HSE06@PBE gives alpha-NaH$_2$N [Fddd] (uniaxial strain ∥ [001]: +4.5%) a computed min. direct gap of 3.326 eV.
DFT (PBEsol) predicts that GeSi$_2$O$_6$ [C2] (+2% equibiaxial strain in (001)) has a maximum first-shell O–neighbour separation r$_{max}$ of 1.743 Å and an out-of-plane strain normal to (001) of -0.658 %.
DFT (PBE) predicts that TaMo$_3$C$_4$ [Pm$\bar{3}$m] has a volume of 10.6 Å³/atom.
GFN1-xTB (tight binding) gives Ga$_2$Al$_2$As$_3$Sb [Pm] a lowest q = 0 optical phonon frequency ν$_{opt}$ (minus sign if imaginary) of 31.27 cm⁻¹.
DFT (PBEsol) gives CdSnO$_3$ (cadmium metastannate) [C2/m] a computed VBM–CBM gap of 0.75 eV. Experimentally, CdSnO3 (Pnma) has an optical gap of 3.0 eV (at an unstated temperature).
DFT (PBEsol) predicts that MgZn$_2$O$_3$ [Cmc2$_1$] (-3% equibiaxial strain in (001)) (remark: doubtful: the differences between the cells may be largely numerical noise or rounding) has a hole effective mass (harmonic mean over directions) of 0.763 m₀.
DFT (PBE) gives Pt (platinum) a volume of 15.5 Å³/atom. When it is measured, the volume is 15.08 Å³/atom (diffraction).
DFT (PBEsol) predicts that SiSb [P6$_3$/mmc] has an E$_f$ of 0.30 eV/atom.